BiInO3 in Pnma, Cd substituting for Bi, 1 in 8
functional: r²SCAN
lattice constant a: 5.971 Å
lattice constant b: 8.111 Å
lattice constant c: 5.607 Å
mean distance from the doped site to its 3 nearest neighbours: 2.238 Å
change in volume per atom: -1.162 %

HfSe3 in P21/m, Ni substituting for Se (site 1 of 3), 1 in 24
functional: r2SCAN+rVV10
lattice constant a: 5.375 Å
lattice constant b: 3.733 Å
lattice constant c: 9.460 Å
mean distance from the doped site to its nearest neighbour: 2.345 Å
change in volume per atom: -0.364 %

CFSr in C2/m, N_C, 1/8 substitution
functional: r²SCAN
lattice constant a: 7.197 Å
lattice constant b: 4.078 Å
lattice constant c: 7.149 Å
mean distance from the doped site to its nearest neighbour: 1.201 Å
change in volume per atom: -1.659 %

K2BaSnI6 in R3, Rb substituting for K (site 1 of 2), 1 in 6
functional: r²SCAN
lattice constant a: 8.742 Å
lattice constant c: 22.45 Å
mean distance from the doped site to its 6 nearest neighbours: 3.683 Å
change in volume per atom: 0.772 %

NpP in Fm-3m
functional: PBEsol
lattice constant a: 5.522 Å
experiment: a = 5.615 Å (300 K)

NaAg2AsO4 in I-42m, Bi substituting for As, 1 in 4
functional: r²SCAN
lattice constant a: 4.925 Å
lattice constant c: 10.22 Å
mean distance from the doped site to its 4 nearest neighbours: 2.019 Å
change in volume per atom: 3.007 %

AgCu₃ in R-3m, Li_Ag, dopant: Li, 12.5%
functional: r²SCAN
lattice constant a: 2.648 Å
lattice constant c: 50.99 Å
mean distance from the doped site to its 12 nearest neighbours: 2.737 Å
change in volume per atom: -1.391 %

InNb₈ in I4/mmm
functional: r²SCAN
lattice constant a: 9.907 Å
lattice constant c: 3.384 Å
density: 8.581 g/cm³
mean distance to the nearest neighbour: 2.838 Å
shortest distance between two atoms: 2.783 Å

CMn₄ in Pm-3m
functional: r²SCAN
lattice constant a: 3.942 Å
density: 6.285 g/cm³
mean distance to the nearest neighbour: 2.134 Å
mean distance from C to its 6 nearest neighbours: 1.971 Å
experiment: a = 3.873 Å (X-ray powder diffraction)

FeMnNi₁₂Pt₂ in P4/mmm, Al_Ni (next to 2 Mn, 8 Ni and 2 Pt), 1/24 substitution
functional: r²SCAN
lattice constant a: 5.092 Å
lattice constant c: 7.139 Å
mean distance from the doped site to its 12 nearest neighbours: 2.572 Å
change in volume per atom: 0.725 %

C₅Ge₃Si₄Sn₄ in P1
functional: PBEsol
lattice constant a: 3.571 Å
lattice constant b: 6.400 Å
lattice constant c: 12.07 Å

IrO₄Rb₃ in I4/mmm, Cl_O, dopant: Cl, 25%
functional: r²SCAN
lattice constant a: 7.229 Å
mean distance from the doped site to its nearest neighbour: 3.089 Å
change in volume per atom: 34.64 %

AlC₂MoNb₂ in P3m1
functional: r²SCAN
lattice constant a: 3.089 Å
lattice constant c: 19.02 Å

V2Ni9Ga in P4/mmm, Si substituting for Ga, 1 in 4
functional: PBEsol
lattice constant a: 3.508 Å
lattice constant c: 10.53 Å
mean distance from the doped site to its 12 nearest neighbours: 2.474 Å
change in volume per atom: -0.383 %

Sr2ZnNBi in P21/m, Sb substituting for Bi, 1 in 6
functional: r²SCAN
lattice constant a: 7.172 Å
lattice constant b: 4.240 Å
lattice constant c: 8.942 Å
mean distance from the doped site to its 2 nearest neighbours: 2.617 Å
change in volume per atom: -0.552 %

stannite-type Cu₂HgSiTe₄, Zn_Hg, 1/5 substitution
functional: r²SCAN
lattice constant a: 6.110 Å
lattice constant c: 11.88 Å
mean distance from the doped site to its 4 nearest neighbours: 2.690 Å
change in volume per atom: -1.003 %

KTaO3 in C2/m, Hf substituting for Ta, 1 in 6
functional: HSE06
lattice constant a: 10.79 Å
lattice constant b: 3.857 Å
lattice constant c: 7.559 Å
mean distance from the doped site to its 6 nearest neighbours: 2.096 Å
change in volume per atom: 2.056 %

Ga₂MgTe₄ in I-4
functional: r²SCAN
lattice constant a: 6.218 Å
lattice constant c: 11.84 Å

LaSb5O12 in R-3m
functional: r²SCAN
lattice constant a: 7.307 Å
lattice constant c: 16.55 Å
experiment: a = 7.271, c = 16.467 Å (single crystal, 295 K, single-crystal XRD)

pyrite-type O₂Sn in Pa-3, Pd_Sn, 1/8 substitution
functional: r²SCAN
lattice constant a: 5.085 Å
mean distance from the doped site to its 6 nearest neighbours: 2.032 Å
change in volume per atom: -1.423 %

Au₃Pt in Pmm2, Ni_Au (site 1 of 3), 1/24 substitution
functional: r²SCAN
lattice constant a: 2.849 Å
lattice constant b: 4.794 Å
lattice constant c: 4.903 Å
mean distance from the doped site to its 12 nearest neighbours: 2.817 Å
change in volume per atom: -1.160 %

N₄Nb₂VZr in Pmm2, W_Nb (site 1 of 2), 1/8 substitution
functional: r²SCAN
lattice constant a: 2.967 Å
lattice constant b: 5.475 Å
lattice constant c: 5.156 Å
mean distance from the doped site to its 6 nearest neighbours: 2.192 Å
change in volume per atom: -0.403 %

NbO₅Ta in P2/m
functional: r²SCAN
lattice constant a: 6.215 Å
lattice constant b: 3.782 Å
lattice constant c: 7.337 Å

α′-Ag₃In in Pm-3m
functional: r²SCAN
lattice constant a: 4.185 Å
experiment: a = 4.144 Å (diffraction)